Simulation summary

PdAgSn6 (P-1); DFT (PBEsol); mean density of states in a window of roughly ±0.2 eV centred on E$_{F}$ 0.427 states/eV per atom
tetragonal MgAu$_{2}$F$_{12}$ (P$\bar{4}$m2, no. 115), at 1 GPa; DFT-LDA; calculated band gap 0.90 eV
orthorhombic HfMoTa$_{2}$Si$_{4}$ (Pmmm, no. 47); HSE06 hybrid DFT; calculated band gap 0.00 eV
Ca3GeO (Imma), +2.25% uniaxial strain along [010]; r2SCAN50; calculated band gap 2.31 eV [observed: Ca3GeO (Imma): optical gap 0.8 eV (from a Tauc plot for a direct gap, at room temperature, by diffuse reflectance, on a pressed powder)]